Computed values

9R copper by DFT (r2SCAN) -> volume 11.5 Å³/atom; vs measured: Cu (Fm-3m): volume 11.81 Å³/atom (diffraction)
K2CaH3F [#71], under biaxial strain of -1% in the (001) plane by hybrid DFT (HSE06) -> lowest optical phonon at the zone centre (negative if imaginary) 64.11 cm⁻¹
Mo3S2Te4 [#156] by DFT (LDA) -> volume 21.5 Å³/atom
HgF2 (mercuric fluoride) [#62], +1% uniaxial strain parallel to [100] by DD-r2SCANH -> calculated band gap 4.13 eV